r2SCAN meta-GGA run on Th2CBiN (Cmme) finished: V/N = 24 Å^3/atom
r2SCAN meta-GGA run on NiAs-type BiRh (P63/mmc, hexagonal) finished: V/N = 21 Å^3/atom; vs experiment: volume 20.55 Å³/atom (diffraction)
DFT (PBE) run on MoNNb (P4/nmm, tetragonal) finished: V/N = 13 Å^3/atom
r2SCAN+rVV10 run on CsPdCl3 (Pm-3m) finished: V/N = 25 Å^3/atom